Simulation summary

- B2 TiRu in Pm-3m: MACE-MPA-0 (machine-learned potential) V/N 15 Å³/atom; vs experiment: volume 14.47 Å³/atom (diffraction)
- Cu6PtCo in No. 187, +1.5% isotropic strain within the (0001) plane: MACE-MPA-0 (machine-learned potential) V/N 13 Å³/atom
- Cd4P6ICl in C2, +0.8% biaxial strain in the (010) plane: r2SCAN meta-GGA V/N 24 Å³/atom
- MnAuK2F6 in No. 225: DFT (PBEsol) V/N 16 Å³/atom
- Ge7Si3 in R3m, -1.5% biaxial strain in the (0001) plane: DFT (PBEsol) V/N 22 Å³/atom
- Ge2Y2Te5 in No. 164, +1.5% isotropic strain within the (0001) plane: rVV10 V/N 33 Å³/atom
- GeSi7 in P-4m2: DFT (PBE) V/N 21 Å³/atom
- AlIn2N3 in No. 156, -1% isotropic strain within the (0001) plane: MACE-MPA-0+D3(BJ) (machine-learned potential) V/N 14 Å³/atom
- MoCrN2 in No. 25, +2% isotropic strain within the (001) plane: PET-OMat-S (machine-learned potential) V/N 9 Å³/atom
- GaScN2 in No. 123: DFT (PBEsol) V/N 10 Å³/atom
- Ga4AsSb3 in Cm: DFT-LDA V/N 27 Å³/atom
- CsCl-type HgLi: PBE+D3 V/N 17 Å³/atom; vs experiment: volume 17.76 Å³/atom (diffraction)
- iron in No. 139, -0.5% isotropic strain within the (001) plane: DFT (PBEsol) V/N 10 Å³/atom; vs experiment: unstrained Fe (Im-3m): volume 11.78 Å³/atom (298 K, diffraction)
- TcInAgCl6 in No. 146: DFT-LDA V/N 22 Å³/atom
- Na6MnAs4 in P63mc: DFT (PBE) V/N 25 Å³/atom
- GaB5P3As3 in No. 156, uniaxial [0001] strain of +0.5%: DFT (PBEsol) V/N 14 Å³/atom